Calculated properties

Within a fit to the RPA's screening (on r2SCAN's bands), aluminum vanadium oxide (AlVO4) (space group P3_121, no. 152) is found to have a reciprocal screening length of 1.26 Å⁻¹. VP2O7 (space group Fdd2) was studied in DFT-r2SCAN, where its shear modulus equals 40 GPa and its Young's modulus equals 95 GPa. intermetallic MgPtGa2 (space group Cmcm, no. 63) was studied in DFT-r2SCAN, where its E_form equals -0.6 eV per atom. lithium thorium bismuth telluride (Li4Th2Bi2Te3) (space group R-3m, no. 166) was studied in r2SCAN+D4, where its bulk modulus equals 26 GPa. ScVO4 (space group P2/c) was studied in DFT-r2SCAN, where its bulk modulus equals 159 GPa. Experiment gives ScVO4 (zircon, I41/amd) a bulk modulus of 178 GPa (300 K, high-pressure powder XRD). Within r2SCAN+rVV10, Ga11Li5Sb6Se12Si (space group P1, no. 1) is found to have a mean atomic volume of 25 Å3/atom. The (210) surface of ScIrGa (space group Pnma) was studied in DFT-r2SCAN (remark: on (210), nearest to Ir), where its E_FS(CH4 dissociation, adjacent fragments, r²SCAN) equals -0.02 eV. IS2SnY (space group Pnma, no. 62) was studied in DFT-HSE06, where its computed minimum direct energy gap equals 2.48 eV and its computed band gap including spin-orbit coupling equals 2.40 eV. Within DFT-r2SCAN, the (311) surface of Co2OsGe4Te2 (space group P21/c) (no spin) is found to have a surface energy γ of 1.0 J m-2. Ge3SiTi2(112) (space group Pmma, no. 51) was studied in DFT-r2SCAN, where its work function equals 4.4 eV. intermetallic Pt8Cu (space group I4/mmm, no. 139) was studied in DFT-r2SCAN, where its ρ_calc equals 20.09 g/cc, its E_coh equals 5.54 eV per atom and its N(E_F) equals 1.077 per eV per atom. intermetallic Y2RuIr3(02-21) (space group R-3m, no. 166) was studied in DFT-r2SCAN, where its surface energy γ equals 2.1 J m-2.